Computed values

When K$_{2}$Re$_{3}$S$_{6}$ [C2/c] is calculated with r²SCAN, the volume is 21.9 Å³/atom. Measurements on it find a volume of 21.43 Å³/atom (diffraction).
We ran r2SCAN+U on Na$_{14}$Fe$_{2}$O$_{9}$ [P$\bar{1}$] and found that its volume is 13.9 Å³/atom.
We ran r²SCAN on Mg$_{3}$Zr$_{2}$Ga$_{3}$ [Pmmm] and found that its volume is 18.6 Å³/atom.
We ran r2SCAN+rVV10 on K$_{5}$AsS$_{4}$F$_{2}$ [Amm2] and found that its volume is 27.2 Å³/atom.